First-principles data

[PET-OMAD-S (machine-learned potential)] BaAs2Sb (C2/m) (remark: without LO-TO splitting): maximum zone-center phonon frequency (no LO-TO splitting) = 224 cm^-1
[MACE-MPA-0 (machine-learned potential)] CRhV2 (P63/mmc, #194) (remark: without LO-TO splitting): maximum zone-center phonon frequency (no LO-TO splitting) = 537 cm^-1
[PBEsol] InNi4Sc (Cmmm, #65) (remark: without LO-TO splitting): maximum zone-center phonon frequency (no LO-TO splitting) = 354 cm^-1
[r²SCAN] Al5As3Bi3In (P3m1, #156) (remark: without LO-TO splitting): maximum zone-center phonon frequency (no LO-TO splitting) = 357 cm^-1
[PET-OMAD-S (machine-learned potential)] MgWO4 (Cmcm) (remark: without LO-TO splitting): maximum zone-center phonon frequency (no LO-TO splitting) = 975 cm^-1; vs observed: MgWO4 (P2/c): highest zone-centre phonon 917 cm⁻¹ (Raman spectroscopy)
[PBEsol] Al3Pt4Ti (I4/mmm, #139) (remark: without LO-TO splitting): maximum zone-center phonon frequency (no LO-TO splitting) = 381 cm^-1
[PBEsol] AuBO2 (Cc, #9), same cell size and shape as AgBO2 (remark: without LO-TO splitting): maximum zone-center phonon frequency (no LO-TO splitting) = 1332 cm^-1
[r²SCAN] F6HfTa (Fm-3m, #225), same cell size and shape as HfVF6 (remark: doubtful: a missing or small moment may come from starting with too little spin, or none; without LO-TO splitting): maximum zone-center phonon frequency (no LO-TO splitting) = 584 cm^-1
[rVV10] HfS6Te2W3 (P3m1, #156) (remark: without LO-TO splitting): maximum zone-center phonon frequency (no LO-TO splitting) = 385 cm^-1
[PET-OMAD-S (machine-learned potential)] BaCdGaPd (R3m, #160), uniaxial strain ∥ [0001]: -1% (remark: without LO-TO splitting): maximum zone-center phonon frequency (no LO-TO splitting) = 174 cm^-1
[PBEsol] B3NP2 (Imm2) (remark: without LO-TO splitting): maximum zone-center phonon frequency (no LO-TO splitting) = 973 cm^-1
[PBEsol] Al2Ti3W (P-3m1, #164) (remark: without LO-TO splitting): maximum zone-center phonon frequency (no LO-TO splitting) = 377 cm^-1
[r²SCAN] BGa2InN4 (R3m, #160) (remark: without LO-TO splitting): maximum zone-center phonon frequency (no LO-TO splitting) = 1138 cm^-1
[PET-MAD-S 1.6 (machine-learned potential)] AuBi3Ca6Cu2 (Immm, #71) (remark: without LO-TO splitting): maximum zone-center phonon frequency (no LO-TO splitting) = 185 cm^-1
[SevenNet-l3i5 (machine-learned potential)] AsGaLa2Ni2 (P-6m2, #187) (remark: without LO-TO splitting): maximum zone-center phonon frequency (no LO-TO splitting) = 200 cm^-1
[HSE06] Hf2PdW (P4/mmm, #123), uniaxial strain ∥ [110]: +1.5% (remark: without LO-TO splitting): maximum zone-center phonon frequency (no LO-TO splitting) = 168 cm^-1